Calculated properties

[r2SCAN] Sc4Ni2In5 (Pbam, No. 55): volume = 20.1 Å³ per atom
[a search for hops corrected in HSE06 (with a learned potential, which alone relaxed some or all structures)] Al2ZrO5 (Cmcm, No. 63) (remark: here with no correction for the supercell's size): migration barrier for interstitial Cu along the easiest path, by HSE06 = 0.749 eV
[G0W0 with spin-orbit coupling] MgCdZn2S4 (I-42m, No. 121): computed band gap = 3.70 eV
[r2SCAN] TiTaN (Pmn21, No. 31): net moment = 0.00 μB per atom
[r2SCAN] Pb16AuZr15O48 (P1, No. 1): energy of formation = -2.56 eV per atom
[r2SCAN] RhCu47Sn16 (Cm, No. 8): net moment = 0.00 μB per atom
[r2SCAN] scheelite-type barium molybdate (I41/a, No. 88): bulk modulus = 63 GPa [experiment: bulk modulus 56 GPa (scheelite, high-pressure synchrotron powder X-ray diffraction)]
[r2SCAN] RuIr8As23 (Pm, No. 6): density = 9.04 g/cm³, energy above competing phases = 106 meV/atom, cohesive energy = 4.44 eV/atom